Task: estimate the PBE result for a phosphorus substitutional on carbon (P_C) (next to 3 Mo and 1 Si) in MoSiC2 [P6_3mc, No. 186] (1 in 16).
Answer: energy of substitution -0.97 eV

Task: estimate the r²SCAN result for a (001)-oriented surface of orthorhombic perovskite magnesium metagermanate (7.4 Å film).
Answer: specific surface energy 1.55 J/m²

Q: What does PBEsol give for a (001)-oriented surface of silver diphosphide [P2_1/c, No. 14] (14.2 Å film)?
A: The electron affinity (EA) is 4.99 eV.

Task: estimate the PBE result for a (110)-oriented surface of FeCo4 [I4/mmm, No. 139] (3.5 Å film).
Answer: specific surface energy 2.40 J/m²

Q: What does HSE06@PBE give for LiCa4GaAs4 [Cm, No. 8]?
A: The theoretical bandgap is 0.80 eV.

Q: What does rev-vdW-DF2 give for a free-standing 2D crystal of CdPb3O4 [P4mm, No. 99] (2 layers)?
A: The cleaving energy is 0.31 J/m².

Task: estimate the PBE result for a (111)-oriented film of La2MnGa6 (about 10 Å thick (on the ordered crystal's own axes), with Ge for the outermost Ga).
Answer: magnetization M 0.34 Bohr magnetons per atom

Task: estimate the PBE result for a neutral chlorine-on-arsenic antisite (Cl_As) in Ca2AsCl [P3m1, No. 156] (under +1.5% of biaxial strain in the (0001) plane (on the ordered crystal's own axes), 36-atom cell) (remark: doubtful: the moment doesn't fit the electron count, so bands are partly filled on this k-mesh).
Answer: M_tot per cell 1.747 μB and largest local spin magnetic moment μ_spin 0.108 μB

Q: What does PBE give for a (11-20)-oriented surface of Ga3P2Sb [P3m1, No. 156] (4.0 Å film) (remark: doubtful: it includes the strain energy of another functional's geometry)?
A: The specific surface energy is 0.39 J/m².

Q: What does rSCAN give for LiSbSn2O6 [R3, No. 146] (remark: doubtful: it includes the strain energy of another functional's geometry)?
A: The ΔHf is -1.68 eV/atom.

Q: What does PET-OMat-S+D3(BJ) (machine-learned potential) give for a neutral vacant zinc site (Va_Zn) in HgZnS2 [Cm, No. 8] (under +0.5% of biaxial strain in the (10-10) plane (on the ordered crystal's own axes), 32-atom cell, from the pure elements)?
A: The defect formation energy is 3.39 eV.

Task: estimate the r²SCAN result for diamond cubic Si [Fd-3m].
Answer: mean atomic volume 20.1 Å3/atom
Measurements on Si (Fd-3m) find a volume of 20.02 Å³/atom (diffraction).

Q: What does PBEsol give for In5P4Sb [I-4m2, No. 119]?
A: The C44 is 36.09 GPa.

Task: estimate the PBEsol result for a (010)-oriented surface of TiSiN2O [Cc, No. 9] (5.8 Å film).
Answer: specific surface energy 1.59 J/m²

Q: What does r2SCAN+rVV10 give for Si3GeC4 [P-43m, No. 215]?
A: The theoretical width of the largest electronic gap close to EF is 1.924 eV and the theoretical E_LUMO − E_HOMO is 1.924 eV.

Task: estimate the HSE06@PBE result for double perovskite LiBa2ReO6.
Answer: theoretical bandgap 3.53 eV

Task: estimate the r²SCAN result for a (010)-oriented surface of TaWSi4 [Cmmm, No. 65] (15.9 Å film).
Answer: mean density of states in a window of roughly ±0.2 eV centred on EF 0.273 states/eV per atom

Q: What does MACE-MPA-0 (machine-learned potential) give for a (11-20)-oriented surface of InGaAs2 [P3m1, No. 156] (4.2 Å film)?
A: The specific surface energy is 0.40 J/m².

Q: What does PBE give for a (110)-oriented film of cesium chloride (about 8 Å thick, with Tl for the outermost Cs)?
A: The VBM depth below vacuum is 6.04 eV.

Q: What does HSEsol give for a free-standing 2D crystal of GeCr2SiTe6 [R3, No. 146] (1 layer)?
A: The theoretical bandgap is 1.08 eV.

Q: What does TPSS give for the (001) surface of BiS2 [C2/m] (13.2 Å film) (remark: doubtful: it includes the strain energy of another functional's geometry)?
A: The specific surface energy is 0.14 J/m².

Q: What does PBE give for CeAgCuGe2 [I-4m2, No. 119]?
A: The bulk modulus B0 is 88 GPa.

Q: What does PBE give for a (100)-oriented surface of Cu3Al4 [C2/m, No. 12] (8.7 Å film)?
A: The specific surface energy is 1.01 J/m².

Q: What does PBE+D3(BJ) give for a gallium substitutional on tin (Ga_Sn) in TiSnSe4 [P2/m, No. 10] (1 in 4)?
A: The lattice parameter a is 5.760 angstrom, the unit-cell parameter b is 3.625 angstrom, the c-axis lattice parameter is 6.542 angstrom, the average bond length at the dopant site (6 nearest neighbors) is 2.610 angstrom and the ΔV_atom/V_atom is -2.033 %.

Q: What does PBE give for half-Heusler titanium nickel tin?
A: The lattice parameter a is 5.949 angstrom.
Experiment gives it a = 5.941 Å (diffraction).

Task: estimate the PBEsol result for a neutral vacant oxygen site (Va_O) in scheelite lanthanum niobate (24-atom cell).
Answer: average outward breathing displacement of the defect's nearest neighbours -0.066 angstrom and largest displacement magnitude among host-lattice atoms 0.181 angstrom

Q: What does PBEsol give for SnSi7C8 [Pm]?
A: The lattice parameter a is 5.441 angstrom, the unit-cell parameter b is 3.137 angstrom and the c-axis lattice parameter is 10.29 angstrom.

Q: What does rev-vdW-DF2 give for a neutral Te-on-Au antisite in Cd2SbAuTe5 [P3m1] (36-atom cell)?
A: The mean density of states in a window of roughly ±0.4 eV centred on EF is 0.417 states/eV per atom.

Q: What does PBEsol give for Ta3CoW2Mo3 [R3] (remark: doubtful: it includes the strain energy of another functional's geometry)?
A: The mixing energy relative to TaWMo and TaCoMo in the P3m1 structure is 25.17 meV per atom.

Q: What does PBE give for a (010)-oriented surface of nickel trialuminide [Pnma, No. 62] (11.1 Å film)?
A: The work function Φ is 3.86 eV.

Q: What does MACE-MPA-0 (machine-learned potential) give for a neutral vacant oxygen site (Va_O) (site 5 of 5) in K2SbNbO6 [Pmm2, No. 25] (40-atom cell, from the pure elements)?
A: The defect formation energy is 2.54 eV.

Task: estimate the r²SCAN result for a neutral vacant nitrogen site (Va_N) (next to 2 Al, 2 In and 2 Sc) in Sc2InAl2N5 [Cm, No. 8] (30-atom cell) (remark: doubtful: the moment doesn't fit the electron count, so bands are partly filled on this k-mesh).
Answer: M_tot per cell 0.625 μB and largest local spin magnetic moment μ_spin 0.049 μB